Measurements on Ba2ZrTiO6 (alloy, Pm-3m) find a band gap of 3.3 eV (diffuse reflectance). Ba2ZrTiO6 (No. 123) was studied in AM05, where its calculated energy band gap equals 2.1 eV.
ordered Cd0.75Zn0.25S (No. 215) ((001) plane strained biaxially by -1%) was studied in HSE06@PBE, where its calculated energy band gap equals 2.3 eV.
Within GGA-PBEsol, MgGeSb2 (No. 33) ((001) plane strained biaxially by +0.5%) is found to have a calculated energy band gap of 0.4 eV.
When CaF2 (Fm-3m) is measured, the band gap is 12.0 eV (fluorite). CaF2 (Fm-3m) was studied in GW (G0W0@PBE), where its calculated energy band gap equals 10.7 eV.
Within HSE06@PBE, LiCdPO4 (No. 82) ((110) plane strained biaxially by +1.6%) is found to have a calculated energy band gap of 4.8 eV.
Ba2ZrPbO6 (P4/mmm) was studied in RPBE, where its calculated energy band gap equals 0.6 eV.
HfZr2Ti2N5 (No. 166) (uniaxial strain ∥ [0001]: +1%) was studied in RPBE, where its calculated energy band gap equals 0.0 eV.
When LiTaO3 (R3c) is measured, the band gap is 4.7 eV. ferroelectric lithium metatantalate (No. 161) was studied in HSE06@PBE, where its calculated energy band gap equals 5.7 eV.
Within vdW-DF, Ag5In3Sb4 (No. 25) is found to have a calculated energy band gap of 0.0 eV.
GeHf3O8 (No. 12) was studied in HSE03, where its calculated energy band gap equals 3.7 eV.
In experiments on GaAs (F-43m), the band gap is 1.42 eV (cubic, direct). Within HSE, gallium(III) arsenide is found to have a calculated energy band gap of 1.0 eV.
Within GW (G0W0@LDA), YHF2 (P4/mmm) is found to have a calculated energy band gap of 7.8 eV.
Pb3ZrTi2O9 (No. 6) ((001) plane strained biaxially by +1.2%) was studied in GGA-PBEsol, where its calculated energy band gap equals 2.0 eV.
Within PBE0@PBE, BeZn3Te4 (No. 8) (uniaxial strain ∥ [001]: +1%) is found to have a calculated energy band gap of 3.1 eV.
BaPbTi2O6 (No. 25) (uniaxial strain ∥ [001]: -2%) was studied in GGA-PBEsol, where its calculated energy band gap equals 2.0 eV.
In the lab, GaS (P63/mmc) shows a band gap of 2.5 eV. GaS (P-6m2) was studied in GW (G0W0@PBEsol) (remark: doubtful: the step to a band edge, which was taken from another method's bands, may not hold here), where its calculated energy band gap equals 2.3 eV.
Within PBE0, InBN2 (No. 156) is found to have a calculated energy band gap of 2.6 eV.
Y4Sb2Se3 (P-43m) (on the lattice of Y4Sb2Te3) was studied in LDA, where its calculated energy band gap equals 0.3 eV.
Within PBE+U, cadmium hafnate (No. 161) is found to have a calculated energy band gap of 2.5 eV.
Within HSE06@PBE, NaLiTa2O6 (No. 146) (uniaxial strain ∥ [11-20]: -4.5%) is found to have a calculated energy band gap of 5.2 eV.
Within HSE06@PBE, lithium zinc niobate (No. 91) is found to have a calculated energy band gap of 4.9 eV.
Within HSE06@PBE, MgZn5O6 (No. 156) is found to have a calculated energy band gap of 2.8 eV.
Ga8SnGeO16 (No. 2) ((010) plane strained biaxially by -1%) was studied in HSE06@PBE, where its calculated energy band gap equals 4.1 eV.
Experiment gives unstrained BiNbO4 (Pnna) a band gap of 3.08 eV (powder, diffuse reflectance). Within r²SCAN, bismutocolumbite (bismuth orthoniobate) (+4.5% shear deformation between [100] and [010]) is found to have a calculated energy band gap of 3.5 eV.
ordered Sc0.8In0.2N (No. 71) ((010) plane strained biaxially by -0.8%) was studied in LDA, where its calculated energy band gap equals 0.5 eV.
SnGe13 (No. 8) ((010) plane strained biaxially by -3%) was studied in GGA-PBE, where its calculated energy band gap equals 0.0 eV.
Within GW (G0W0@PBE), Sb2STe2 (No. 160) (at 3 GPa) (remark: doubtful: the step to a band edge, which was taken from another method's bands, may not hold here) is found to have a calculated energy band gap of 0.2 eV.
A nanosheet of TiSSe was studied in GFN1-xTB (tight binding), where its calculated energy band gap equals 0.5 eV.
TiSn3S4Te4 (No. 12) (+5.4% shear deformation between [100] and [010]) was studied in LDA, where its calculated energy band gap equals 0.0 eV.
L10 NiFe (No. 123) ((001) plane strained biaxially by -4.5%) was studied in GGA-PBEsol, where its calculated energy band gap equals 0.0 eV.
PtAgSnSb (No. 31) was studied in LDA, where its calculated energy band gap equals 0.0 eV.
Sc2GaAlN4 (No. 8) was studied in HSE, where its calculated energy band gap equals 2.2 eV.